We ran rVV10 on ordered W0.75Mo0.25SeTe (Pm, no. 6) and found that its volume is 25.1 Å³/atom.

When Bi2Te3 (R-3m) is calculated with PBEsol+D3(BJ), the calculated smallest direct gap is 0.177 eV. Experiment gives it a smallest direct gap of 0.18 eV.

We ran LAK on ordered Ta0.5Nb0.5As0.5P0.5 (Imm2, no. 44) (at 5 GPa) and found that its density of states within about 0.2 eV of the Fermi level is 0.144 states/eV per atom.

We ran LDA (VWN) on ordered Zr0.25Ti0.75N (Pm-3m, no. 221) (+1% uniaxial strain along [001]) and found that its density of states within about 0.2 eV of the Fermi level is 0.419 states/eV per atom.

We ran GGA-PBE on ZnAgMn2 (P4/mmm, no. 123) (remark: not the ground state) and found that its volume is 15.0 Å³/atom.

We ran PBE+U on AlFeBi2O6 (R3, no. 146) (-2% biaxial strain in the (0001) plane) (remark: not the ground state) and found that its calculated band gap is 1.95 eV.

We ran GGA-PBEsol on Ca4Cl5F3 (P-43m) and found that its energy of formation is -2.82 eV/atom.

We ran PBE+D3(BJ) on ReMo2TiS8 (Pmm2, no. 25) (+0.5% biaxial strain in the (010) plane) and found that its density of states within about 0.4 eV of the Fermi level is 0.440 states/eV per atom, its energy relative to the unstrained cell is 0.560 meV/atom and its mean in-plane stress, positive in tension is 1.150 GPa.

When Cr2Te3 (R-3, no. 148) is calculated with PBE+D2, the net moment is 1.21 μB/atom. Measurements on CrTe1.5 (alloy, P-31c) find a saturation moment per atom of 0.72 μB (5 K, magnetisation isotherm).

When NiZnO2 (C2/m, no. 12) is calculated with GGA-PBE (remark: not the ground state), the largest spin moment on one atom is 1.554 μB.

When ordered Cd0.25Mg0.5Zn0.25S0.75Se0.25 (Cm, no. 8) (-2.4% biaxial strain in the (001) plane) is calculated with DFT-LDA, the volume is 22.3 Å³/atom.

We ran GGA-PBEsol on Pd (Fm-3m) and found that its density of states within about 0.2 eV of the Fermi level is 2.115 states/eV per atom, its mean Fermi velocity is 2.986 10⁵ m/s, its shear modulus (Hill average) is 53.96 GPa, its Young's modulus (Hill average) is 148.8 GPa, its elastic constant C11 is 247.4 GPa and its elastic constant C12 is 184.1 GPa. In experiments on it, the shear modulus is 48.1 GPa (293 K), the Young's modulus is 123 GPa (fcc), the C11 is 227.1 GPa (single crystal, 300 K) and the C12 is 173 GPa (fcc).

We ran r²SCAN on a sheet of ZnSiTe3 and found that its energy of formation is -0.03 eV/atom.

When ZnMg6S7 (R-3m, no. 166) (-0.75% uniaxial strain along [0001]) is calculated with GGA-PBE, the hole mass (harmonic mean over directions) is 0.985 m_e, the energy relative to the unstrained cell is 0.433 meV/atom and the uniaxial stress, positive in tension is -0.986 GPa.

We ran PW91 on SnCdS2 (P4/mmm, no. 123) (remark: doubtful) and found that its mean Fermi velocity is 6.763 10⁵ m/s.

We ran r2SCAN+rVV10 on TlBiMo2O6 (Pmm2) (+1.5% biaxial strain in the (100) plane) and found that its longest distance from O to its first shell of neighbours is 2.237 Å and its strain normal to the (100) plane is -1.265 %.

We ran PET-OMat-S (machine-learned potential) on ordered TiVSi1.5Sn0.5 (Pm, no. 6) and found that its energy of formation is -0.36 eV/atom.

When Mg2SrN2 (P4mm, no. 99) is calculated with SevenNet-l3i5 (machine-learned potential), the energy of formation is -0.62 eV/atom.

When Ga2InP3 (Imm2, no. 44) is calculated with GFN1-xTB (tight binding), the volume is 23.4 Å³/atom.

We ran LDA (VWN) on ordered CoSi0.5Ge0.5 (P4/mmm, no. 123) (-2% uniaxial strain along [110]) and found that its density of states within about 0.2 eV of the Fermi level is 0.810 states/eV per atom, its mean Fermi velocity is 3.205 10⁵ m/s, its spin polarisation near the Fermi level is -32.21 % and its largest spin moment on one atom is 0.453 μB.

When Hf2Li6O7 (C2/c, no. 15) (+3% biaxial strain in the (001) plane, other dimensions held) is calculated with GGA-PBE (remark: doubtful), the hole mass (harmonic mean over directions) is 1.429 m_e.

We ran r2SCAN+D3(BJ) on HgCd3Mg2Te6 (Cm, no. 8) (+3% biaxial strain in the (100) plane) and found that its hole mass (harmonic mean over directions) is 0.259 m_e.

When SnGeSi2P4 (I-4) is calculated with PET-OMat-S (machine-learned potential), the lowest optical phonon at the zone centre (negative if imaginary) is 73.70 cm⁻¹.

When ordered GaP0.25Sb0.75 (Pmm2, no. 25) is calculated with DFT-LDA, the energy of formation is -0.19 eV/atom.